First-principles data

compound; symmetry; system; method; remark; result; measured
Bi2SeTe2; -; two-dimensional crystal, +1.5% in-plane biaxial strain; PBE+D3; -; theoretical band gap 0.76 eV; -
KNbS3; R3m; +1.5% uniaxial strain along [0001]; GGA-PBE; -; "energy relative to the unstrained cell 0.693 meV/atom; uniaxial stress, positive in tension 0.761 GPa"; -
KLaO6Sn2; P4/mmm, tetragonal; under uniaxial strain of +1.5% in the [001] direction; GGA-PBEsol; -; volume 13.5 Å³ per atom; -
ZrSSe; P3m1; +2.4% uniaxial strain along [11-20], other dimensions held; PBE+D3(BJ); -; "energy relative to the unstrained cell 4.796 meV/atom; uniaxial stress, positive in tension 2.783 GPa"; -
ε-iron monosilicide; P2_13, cubic; -0.8% (001) biaxial strain; GGA-PBEsol; without LO-TO splitting; highest zone-center phonon 491 cm⁻¹; unstrained FeSi (cubic B20, P213): highest zone-centre phonon = 436 cm⁻¹ (Raman scattering)
Ba2O6SnTi; P4/mmm, tetragonal; under uniaxial strain of +1% in the [100] direction; PET-OMat-S (machine-learned potential); -; volume 14.0 Å³ per atom; -
MgO4SnZn2; P-42m, tetragonal; -; MACE-MPA-0+D3(BJ) (machine-learned potential); -; lowest optical phonon at the zone centre (negative if imaginary) 72.76 cm⁻¹; -
La2NiS4; I4/mmm, tetragonal; under uniaxial strain of -1% in the [001] direction; MACE-MPA-0 (machine-learned potential); -; "energy relative to the unstrained cell 0.916 meV/atom; uniaxial stress, positive in tension -1.288 GPa"; -
BiInNi2; Pmn2_1, orthorhombic; uniaxial ε_[010] = +3.6%, ε_⊥ = 0; GGA-PBE; -; "density of states within about 0.2 eV of the Fermi level 0.724 states/eV per atom; energy relative to the unstrained cell 7.365 meV/atom; uniaxial stress, positive in tension 3.337 GPa"; -
WMo3N4; Cmce; -; AM05; doubtful: the cells may differ in a second way, such as a distortion that only some of them made, so their differences needn't come from the stated change; "density of states within about 0.4 eV of the Fermi level 0.451 states/eV per atom; energy relative to the P63mc order 5.912 meV/atom"; -
Co2S6Ta9; P-62m, hexagonal; +0.75% (0001) biaxial strain; GGA-PBE; -; "density of states within about 0.4 eV of the Fermi level 0.505 states/eV per atom; energy relative to the unstrained cell 1.022 meV/atom; mean in-plane stress, positive in tension 1.428 GPa"; -
ordered InAs0.5Sb0.5; P-4m2, tetragonal; -; r²SCAN; -; formation energy -0.29 eV per atom; -
ordered CdS0.5Se0.5; P-4m2, tetragonal; P-4m2 atomic arrangement with 33% mixed pairs; r²SCAN; -; volume 27.1 Å³ per atom; -
dicesium sodium yttrium hexachloride; Fm-3m, cubic; -; GGA-PBE; -; volume 32.3 Å³ per atom; volume = 30.97 Å³/atom (diffraction)
ordered Ga0.5Al1.5O3; R3, rhombohedral; -1.5% (0001) biaxial strain; HSE06@PBE; -; theoretical smallest direct gap 7.373 eV; Ga0.5Al1.5O3 (alloy, R-3c): band gap = 7.88 eV (film, XPS energy-loss onset)
ClGe2PZr2; P4mm, tetragonal; -; GGA-PBE; -; volume 18.4 Å³ per atom; -
B6PSb5; P3m1, trigonal; -; LDA; -; "density 5.877 g/cm³; mean distance to the nearest neighbour 2.169 Å; lattice constant a 3.607 Å; lattice constant c 17.67 Å; mean distance from the P site to its 4 nearest neighbours 2.105 Å"; -
InGa2P3; P3m1; -3.6% biaxial strain in the (11-20) plane, other dimensions held; PET-OMAD-S (machine-learned potential); without LO-TO splitting; highest zone-center phonon 401 cm⁻¹; -
Ba2O6SbV; Pm, monoclinic; -; r²SCAN; doubtful: the k-mesh, or the interpolation on it, may be too coarse; magnetic moment 0.07 μB per atom; -
Al5InP6; P31m; -; GGA-PBEsol; -; volume 21.2 Å³ per atom; -
HfZr2SiN4; Pmm2; -; SevenNet-l3i5 (machine-learned potential); -; volume 11.3 Å³ per atom; -
hexagonal diamond (carbon); -; -2% (0001) biaxial strain; GGA-PBEsol; -; strain normal to the (0001) plane 0.068 %; -
Zr3Si3N8; Imm2; -; MACE-MPA-0 (machine-learned potential); -; "shear modulus (Hill average) 60.44 GPa; Young's modulus (Hill average) 158.4 GPa; Poisson's ratio (Hill average) 0.310; longitudinal speed of sound in a polycrystal 6.898 km/s; transverse speed of sound in a polycrystal 3.618 km/s; elastic Debye temperature 525.1 K"; -
cubic barium metastannate; -; Amm2 starting geometry; GGA-PBEsol; doubtful; static dielectric constant 20.7; static permittivity = 17 (perovskite)